Simulation summary

Q: What does LDA+SOC give for Cs₂AgAuSe₂ (space group P-6m2)?
A: The incompressibility is 40 GPa.

Q: What does hybrid DFT (HSE06) give for In₃AsS₃ (space group Cm) (-1.5% biaxial strain in the (010) plane)?
A: The calculated minimum direct band gap is 1.438 eV, the strain-induced change in total energy is 2.821 meV/atom and the average of the two in-plane principal stresses (tension taken as positive) is -1.026 GPa.

Q: What does DFT (r2SCAN) give for Bi5GeS4 (space group I4/m)?
A: The formation energy is -0.06 eV per atom.

Q: What does DFT-PBEsol give for In₂Al₄As₃Sb₃ (space group P3m1)?
A: The formation energy is -0.18 eV per atom.

Q: What does DFT (LDA) give for ordered Mg₀.₂Zn₀.₈S₀.₂Te₀.₈ (space group I-4m2) (+1.5% uniaxial strain along [110])?
A: The directional harmonic mean hole mass ⟨1/m_h*⟩⁻¹ is 0.241 m_e.

Task: estimate the DFT-PBEsol result for PdNi₂Si₂ (space group I4/mmm) (at 4 GPa).
Answer: reflectance (589 nm) 59.10 %, RI at 589 nm 2.948, k (589 nm) 3.639, RI at 193 nm 1.724 and k (193 nm) 2.097

Task: estimate the DFT-PBEsol result for WTa2Al8 (space group C2/m).
Answer: D(E) averaged from about 0.4 eV below to about 0.4 eV above E_F 0.400 states/eV per atom

Task: estimate the revM06 result for RbScS₂ (space group P6₃/mmc) (on the lattice of CsScS2).
Answer: calculated minimum direct band gap 4.474 eV

Q: What does PET-MAD-S 1.6 (machine-learned potential) give for ordered Si₂.₅Ge₁.₅C (space group Cm)?
A: The average volume per atom is 16.4 A^3/atom.

Q: What does DFT-PBEsol give for ScCu3O6 (space group Cmmm)?
A: The D(E) averaged from about 0.2 eV below to about 0.2 eV above E_F is 0.675 states/eV per atom.

Task: estimate the BEEF-vdW result for CaCoS₂O₈ (space group C2/m) (+1% uniaxial strain along [100]).
Answer: net spin moment 0.25 Bohr magnetons per atom

Q: What does hybrid DFT (HSE06) give for chalcopyrite CdGeAs₂ (space group I-42d)?
A: The calculated band gap is 0.48 eV.
Experimentally, it has a band gap of 0.57 eV.

Q: What does DFT (r2SCAN) give for Sr₂WTiO₆ (space group C2/m) (-1.6% uniaxial strain along [100])?
A: The average volume per atom is 12.3 A^3/atom.

Q: What does r2SCAN+rVV10 give for TaW₂ (space group Fd-3m)?
A: The D(E) averaged from about 0.2 eV below to about 0.2 eV above E_F is 0.758 states/eV per atom.

Task: estimate the DFT-PBEsol result for NbSe (space group P-6m2) (on the lattice of NbS).
Answer: D(E) averaged from about 0.2 eV below to about 0.2 eV above E_F 0.532 states/eV per atom and average band velocity magnitude at E_F 6.013 10⁵ m/s

Q: What does DFT-PBEsol give for Ag3AuHg2O8 (space group P-1) (-2% uniaxial strain along [100])?
A: The average volume per atom is 12.7 A^3/atom.